Formula; Space group; Case; experiment; Functional; Remark; Result
B2CSe; R3m; sheet, 3 layers; -; LAK; -; mh* (harmonic average over directions) 0.243 m_e
AsPS3; P21/c, No. 14; two-dimensional (2D) nanosheet, 4 layers; -; DFT (LDA); -; electron affinity 3.9 eV
InGa3N4; P3m1, No. 156; neutral Ga vacancy defect (site 2 of 3), 32-atom cell; -; DFT-PBEsol; -; "average outward displacement of the defect's nearest neighbors 0.164 Å; maximum atomic displacement in the host lattice 0.230 Å"
NiPt2Pd3Si3; Amm2, No. 38; -; -; DFT-PBE; -; average DOS within approximately ±0.4 eV of the Fermi level 0.225 states/eV per atom
CaMgRb2F6; Fm-3m, No. 225; -; -; DFT-PBE; -; low-frequency dielectric constant 8
GaAl3O6; R3, No. 146; -; GaAl3O6 (alloy, R-3c): band gap = 7.88 eV (film, XPS energy-loss onset); DFT-PBE; -; "computed widest band gap in the vicinity of the Fermi level 4.803 eV; computed electronic gap between occupied and empty levels 4.803 eV"
Mg4HfN4; P-43m; O substituting for N, 1 in 16; -; DFT-PBEsol; -; substitution energy E_sub -1.8 eV
Ge2STe; Cm; (010) surface, 16.1 Å film; -; DFT-PBEsol; -; computed smallest direct gap 0.866 eV
Si4Sn3Ge; P-43m, No. 215; -; -; PET-OMat-S (machine-learned potential); -; "Hill shear modulus 37.56 GPa; Young's modulus (Voigt–Reuss–Hill average) 92.12 GPa; highest Γ-point phonon frequency of the simulation cell 351.1 cm⁻¹; enthalpy of mixing ΔH_mix from the F-43m end members SiSn and SiGe 21.93 meV per atom; νH 0.226; Vickers hardness HV from an empirical formula 5.672 GPa"
Fe2CoPd; P4/mmm, No. 123; (110) face, 3.9 Å film; -; DFT-PBE; doubtful: differences from other cells or methods may come from unequal k-meshes, smearings or other settings; largest local magnetic moment (spin contribution) 2.948 μ_B
AlB2As2P; P3m1, No. 156; neutral Al vacancy defect (site 2 of 2), 48-atom cell, from the pure elements; -; DFT-PBE; doubtful: it includes the strain energy of another functional's geometry; formation enthalpy -0.9 eV
Al4AsP3; P-43m, No. 215; -; -; DFT-PBEsol; -; "Vickers hardness HV from an empirical formula 6.694 GPa; polycrystalline longitudinal sound velocity 7.229 km/s; shear sound speed (polycrystalline) 4.034 km/s; θD^el 484.6 K"